VZn2Ga (P4/mmm)
functional: LDA
density of states within about 0.4 eV of the Fermi level: 0.438 states/eV per atom

Cs3KNiO4 (Cm)
functional: PBEsol
volume: 21.6 Å³ per atom

orthorhombic YGe2NbO6 (Amm2), (010) facet, 6.2 Å thick
functional: PBEsol
electron affinity: 3.34 eV

L10 VIr, Pt at the vanadium position, on 1 of 16 sublattice sites
functional: r2SCAN
density of states within about 0.4 eV of the Fermi level: 0.918 states/eV per atom
spin polarisation near the Fermi level: 0.45 %
net spin moment of the cell: 3.108 μB
largest spin moment on one atom: 1.106 μB

tetragonal Al3NP2 (P-4m2), O at the P position (site 3 of 3), on 1 of 16 sublattice sites
functional: r2SCAN
remark: doubtful
net spin moment of the cell: 0.185 μB
largest spin moment on one atom: 0.003 μB

Cs4RhO4 (C2/m)
functional: WC
theoretical band gap: 0.40 eV

orthorhombic MgY6Ru5 (Immm), (001) facet, 14.4 Å thick
functional: HSE06
theoretical band gap: 0.00 eV

rhombohedral Nb4Rh (R-3m), (0001) facet, 13.8 Å thick
functional: PET-OMat-S (machine-learned potential)
surface energy: 2.89 J/m²

rhombohedral NaBa3BiO6 (R-3c), Li at the Na position, on 1 of 4 sublattice sites
functional: r2SCAN
lattice constant a: 10.44 Å
lattice constant c: 12.04 Å
mean distance from the doped site to its 6 nearest neighbours: 2.417 Å
change in volume per atom: -0.592 %

tetragonal USbSe (P4/nmm), (100) facet, 6.1 Å thick
functional: HSE06
theoretical band gap: 0.00 eV

GaAlN2 (R3m), C substituting for N (next to 1 Al and 3 Ga), 1 in 16
functional: SevenNet-0 (machine-learned potential)
substitution energy: 3.28 eV

monoclinic Zr2Ta2WC5 (Cm), neutral Zr vacancy (site 1 of 2), supercell of 30 atoms
functional: vdW-DF2
density of states within about 0.4 eV of the Fermi level: 0.247 states/eV per atom

hexagonal chromium disilicide, (0001) facet, 8.4 Å thick
functional: rSCAN
theoretical band gap: 0.00 eV
experimental value: bulk CrSi2 (P6222): band gap = 0.35 eV

monoclinic Rb2ZnAsH (P21/m)
functional: HSE12s
theoretical band gap: 2.19 eV

trigonal MoAlN2 (P3m1), (11-20) facet, 7.5 Å thick
functional: r²SCAN+SOC
work function: 3.61 eV

trigonal Nb10Ge7 (P-31m), neutral Nb vacancy (site 3 of 3), supercell of 34 atoms
functional: r2SCAN
remark: doubtful: the result may have an error that comes from the set-up or the analysis
mean outward shift of the defect site's first shell of neighbours: -0.049 Å